First-principles data

1. CaBe2Ge2-type YIr2Si2, +1.2% uniaxial strain along [001]: r2SCAN lattice constant a 4.095 Å, lattice constant c 9.943 Å, density 10.54 g/cm³, mean distance to the nearest neighbour 2.546 Å, shortest distance from Si to its first shell of neighbours 2.384 Å, longest distance from Si to its first shell of neighbours 2.423 Å [experimental value: unstrained YIr2Si2 (P4/nmm): a = 4.094, c = 9.686 Å (powder XRD)]